Computed values

- BiTiBO₅ (space group P2₁/c): HSE06, on the structure from r2SCAN, of the electrons alone, at long wavelengths birefringence Δn calculated with HSE06 0.129, refractive index from the HSE06 hybrid functional 2.210
- Al₂CO (space group R3̄m): HSE06, on the structure from r2SCAN, of the electrons alone, at long wavelengths birefringence Δn calculated with HSE06 0.008, refractive index from the HSE06 hybrid functional 2.306 [experiment: Al2CO (hexagonal, P63mc): refractive index 2.16 (at 589 nm, along c)]
- Li2ZnCl4 (space group Fd-3m): HSE06, on the structure from r2SCAN+rVV10, of the electrons alone, at long wavelengths birefringence Δn calculated with HSE06 0.000, refractive index from the HSE06 hybrid functional 1.719
- SrGeN₂ (space group R3̄m): HSE06, on the structure from r2SCAN+rVV10, of the electrons alone, at long wavelengths birefringence Δn calculated with HSE06 0.142, refractive index from the HSE06 hybrid functional 2.649
- NaSbBr₃F (space group P1̄): HSE06, on the structure from r2SCAN, of the electrons alone, at long wavelengths birefringence Δn calculated with HSE06 0.402, refractive index from the HSE06 hybrid functional 1.902
- MgTa₂(BO₃)₄ (space group P1̄): HSE06, on the structure from r2SCAN, of the electrons alone, at long wavelengths birefringence Δn calculated with HSE06 0.211, refractive index from the HSE06 hybrid functional 1.824
- K₂BrCl₅ (space group P2₁/c): HSE06, on the structure from r2SCAN+rVV10, of the electrons alone, at long wavelengths birefringence Δn calculated with HSE06 0.136, refractive index from the HSE06 hybrid functional 1.735
- Bi7Ta3O18 (space group C2/m): HSE06, on the structure from r2SCAN, of the electrons alone, at long wavelengths birefringence Δn calculated with HSE06 0.106, refractive index from the HSE06 hybrid functional 2.320
- RbClO₂ (space group Cmcm): HSE06, on the structure from r2SCAN, of the electrons alone, at long wavelengths birefringence Δn calculated with HSE06 0.200, refractive index from the HSE06 hybrid functional 1.544
- LiBi(CO₃)₂ (space group Pmn2₁): HSE06, on the structure from r2SCAN, of the electrons alone, at long wavelengths birefringence Δn calculated with HSE06 0.319, refractive index from the HSE06 hybrid functional 1.856
- PbSeO₃ (space group P2₁/m): HSE06, on the structure from r2SCAN, of the electrons alone, at long wavelengths birefringence Δn calculated with HSE06 0.120, refractive index from the HSE06 hybrid functional 2.030 [experiment: refractive index 2.12 (mineral optics)]
- B1 LiCl: HSE06, on the structure from r2SCAN+rVV10, of the electrons alone, at long wavelengths birefringence Δn calculated with HSE06 0.000, refractive index from the HSE06 hybrid functional 1.690 [experiment: refractive index 1.662 (at 589 nm, 298 K)]
- LiAu₃Te₂ (space group R3̄m): HSE06, on the structure from r2SCAN+rVV10, of the electrons alone, at long wavelengths birefringence Δn calculated with HSE06 0.332, refractive index from the HSE06 hybrid functional 2.810
- K₂Hf(BO₃)₂ (space group R3̄m): HSE06, on the structure from r2SCAN, of the electrons alone, at long wavelengths birefringence Δn calculated with HSE06 0.138, refractive index from the HSE06 hybrid functional 1.687
- NaLaSiO4 (space group Pnma): HSE06, on the structure from r2SCAN, of the electrons alone, at long wavelengths birefringence Δn calculated with HSE06 0.053, refractive index from the HSE06 hybrid functional 1.685 [experiment: NaLaSiO4 (phase not stated): refractive index 1.867 (at 589 nm, middle principal value)]
- NaClO₂ (space group C2/c): HSE06, on the structure from r2SCAN, of the electrons alone, at long wavelengths birefringence Δn calculated with HSE06 0.247, refractive index from the HSE06 hybrid functional 1.561